First-principles data

r²SCAN+U run on tin vanadium oxide (SnV3O9) (Cc, monoclinic) finished: shear modulus = 26 GPa, Young's modulus = 63 GPa
r²SCAN+D4 run on ordered MoSe0.5S1.5 (P3m1, trigonal) finished: formation energy = -0.9 eV/atom
LDA run on GaSbO4 (Cmmm) finished: volume = 11 Å³/atom
r²SCAN run on (11-23) intermetallic Fe8Ga surface (R-3, rhombohedral) finished: surface energy = 2.4 J/m2
r²SCAN run on titanium nickel silicide (Ti4NiSi) (P4/mcc, tetragonal) finished: volume = 15 Å³/atom
r²SCAN run on (20-21) Ti2SiC surface (P6_3/mmc, hexagonal) finished: surface energy = 2.1 J/m2
r²SCAN run on Yb2Sn2O7 pyrochlore (remark: the magnetic order is undecided) finished: largest atomic moment = 0.90 μB, magnetisation = 0.17 T, lead of parallel spins over the best other order = 0.0 meV per magnetic atom; vs observed: ordered moment = 1.1 μB (for Yb, at 0.052 K, by neutron diffraction, on a powder)
an optimally tuned hybrid (PBE-based) run on strontium lanthanum bismuth oxide (Sr2LaBiO6) (P2_1/c, monoclinic) finished: tuned share of exact exchange at short range = 22.0 %, spread of the Wannier function that it's tuned on = 1.23 Å²
band alignment in G0W0 (on r²SCAN's bands) run on scandium titanium oxide (Sc2Ti2O7) (Fd-3m, cubic), (110) slab (remark: a learned potential puts a cut that couldn't be used 0.69 J/m² lower; the crystal distorts in a learned potential) finished: electron affinity by G0W0 at the most stable face = 1.98 eV
r²SCAN run on Cr4SiS8 (F-43m, cubic) finished: volume = 18 Å³/atom
r²SCAN run on TiWTc2 (Fm-3m) finished: formation energy = -0.5 eV/atom
r²SCAN+rVV10 run on intermetallic Ca5Tl2Bi6 (Pbam, orthorhombic) finished: formation energy = -0.7 eV/atom
r²SCAN+rVV10 run on Ga2SiTe (P-4m2, tetragonal) finished: net magnetic moment = 0.0 μB/atom
r²SCAN+U+rVV10 run on PbCuF6 (P-1) finished: net magnetic moment = 0.0 μB/atom
r²SCAN+U+rVV10 run on double perovskite La2NiTiO6 finished: density = 6.61 g/cm³, energy above competing phases = -47 meV/atom
r²SCAN run on thallium scandium telluride (TlScTe2) (R-3m, rhombohedral), (10-17) slab finished: surface energy = 0.3 J/m2
r²SCAN run on intermetallic Zr5Al4 (P6_3/mcm, hexagonal) finished: volume = 20 Å³/atom
the study of a defect (r²SCAN, against HSE06's band edges, with one trapped carrier's self-interaction removed) run on cristobalite-type BAsO4, substitutional Be impurity at the B site finished: defect's formation energy in mid-gap, under the growth that favours it = 0.59 eV
r²SCAN+U, scaled to measurement run on grossite (CaAl4O7) finished: energy of Mn²⁺'s emission from r2SCAN+U = 2.32 eV
the study of doping limits (r²SCAN, against HSE06's band edges) run on Ag2SiO3 (P2_12_12_1, orthorhombic) finished: n-type doping limit below the conduction-band bottom = 0.26 eV, p-type doping limit above the valence-band top = -0.35 eV, lower doping limit = -0.35 eV
r²SCAN+rVV10 run on matlockite-type SrClF finished: computed least direct gap = 6.43 eV
r²SCAN run on NbS3-I (P-1, triclinic) finished: shear modulus = 21 GPa, Young's modulus = 51 GPa
the study of a defect (r²SCAN, against HSE06's band edges, with one trapped carrier's self-interaction removed) run on M-YTaO4 (C2/c, monoclinic), interstitial Mg atom finished: defect's formation energy in mid-gap, under the growth that favours it = -0.01 eV, interstitial's formation energy in mid-gap, from its element = -1.32 eV
r²SCAN+rVV10 run on lead titanium oxide (PbTiO3) (Amm2, orthorhombic) finished: surface energy of the lowest termination of the easiest face = 0.66 J/m²
r²SCAN run on (001) Ag2CdSnTe2Se2 surface (Fmm2, orthorhombic) finished: surface energy = 0.2 J/m2
r²SCAN run on sodium bismuth sulfide (NaBiS2) (R-3m, rhombohedral) finished: bulk modulus = 45 GPa
r²SCAN run on Ga31O45(BO3) (P1, triclinic), (1-11) slab (remark: may be polar) finished: surface energy = 1.3 J/m2
r²SCAN+rVV10 run on (331) Ir surface finished: work function = 5.2 eV; vs observed: Ir (Fm-3m): work function = 5.67 eV (one particular crystal face)
RPBE run on (001) intermetallic Ni3Sn surface (Pmmn, orthorhombic) finished: adsorption energy of OH by RPBE = 0.49 eV, adsorption energy of Cl by RPBE = -0.51 eV, adsorption energy of Cl less that of OH by RPBE = -0.99 eV
r²SCAN run on (010) Th5GeS4 surface (Immm, orthorhombic) finished: work function = 2.5 eV
r²SCAN+rVV10 run on CBrF3 (P2_1, monoclinic) finished: volume = 17 Å³/atom; vs observed: CBrF3 (P21/c): volume = 17.63 Å³/atom (2 K, diffraction)
r²SCAN+D4 run on TiGeTe4 (Cmc2_1, orthorhombic) finished: barrier to sliding = 4.57 meV/Å², barrier to sliding, at the harder gap if there are two = 4.57 meV/Å²